First-principles data

Q: What does r²SCAN give for MgCd4O5 [I4/mmm]?
A: The cell volume per atom is 12 Å³/atom.

Q: What does MACE-MPA-0 (machine-learned potential) give for EuCdSn [No. 186]?
A: The cell volume per atom is 28 Å³/atom.

Q: What does GFN1-xTB (tight binding) give for GaAl3P2As2 [No. 38]?
A: The cell volume per atom is 22 Å³/atom.

Task: estimate the GGA-PBEsol result for Ta3Pt [No. 223].
Answer: cell volume per atom 17 Å³/atom

Task: estimate the MACE-MPA-0 (machine-learned potential) result for Nd2CN2O2 [P-3m1].
Answer: cell volume per atom 16 Å³/atom

Task: estimate the PET-OMat-S (machine-learned potential) result for Ir2Co2NiAl5 [No. 10].
Answer: cell volume per atom 13 Å³/atom

Q: What does mBEEF give for CsKNa2SeTe [No. 99]?
A: The cell volume per atom is 35 Å³/atom.

Task: estimate the HSE result for ScNiGa2 [No. 63].
Answer: cell volume per atom 15 Å³/atom
Experimentally, it has a volume of 15.59 Å³/atom (diffraction).

Task: estimate the HSE result for Ba2Zn2O2SeTe [No. 156].
Answer: cell volume per atom 25 Å³/atom

Q: What does PET-OMat-S (machine-learned potential) give for Cd2Zn6Se5STe2 [Cm]?
A: The cell volume per atom is 26 Å³/atom.

Task: estimate the r²SCAN result for Y7ScO12 [No. 6].
Answer: cell volume per atom 13 Å³/atom

Q: What does MACE-MPA-0 (machine-learned potential) give for HfTiAu10Zn8 [I4/mmm]?
A: The cell volume per atom is 17 Å³/atom.

Task: estimate the r²SCAN result for LaPdAs [No. 194].
Answer: cell volume per atom 22 Å³/atom

Q: What does r²SCAN give for Ti2MoCu [No. 123]?
A: The cell volume per atom is 15 Å³/atom.

Task: estimate the PET-OMat-S (machine-learned potential) result for AgCu7 [No. 123].
Answer: cell volume per atom 13 Å³/atom

Q: What does HSE give for Sc5GeS5 [No. 12]?
A: The cell volume per atom is 20 Å³/atom.

Task: estimate the r2SCAN+D3(BJ) result for AlInSe2 [No. 8].
Answer: cell volume per atom 27 Å³/atom

Task: estimate the GGA-PBEsol result for CdGaAsS [No. 160].
Answer: cell volume per atom 24 Å³/atom

Task: estimate the LDA result for CdHg2Se3 [Cmc21].
Answer: cell volume per atom 28 Å³/atom

Q: What does PET-MAD-S 1.6+D3(BJ) (machine-learned potential) give for Sn3GeS4Se4 [No. 16]?
A: The cell volume per atom is 30 Å³/atom.

Q: What does r²SCAN give for Rb2PtC6N6 [P-31m]?
A: The cell volume per atom is 23 Å³/atom.

Task: estimate the MACE-MPA-0 (machine-learned potential) result for cupric oxide [No. 131].
Answer: cell volume per atom 11 Å³/atom
In experiments on CuO (C2/c), the volume is 10.13 Å³/atom (diffraction).

Q: What does EAM (force field) give for Ti6CoCu [I4/mmm]?
A: The cell volume per atom is 16 Å³/atom.

Q: What does r2SCAN+SOC give for Nb3Pd [Cmmm]?
A: The cell volume per atom is 17 Å³/atom.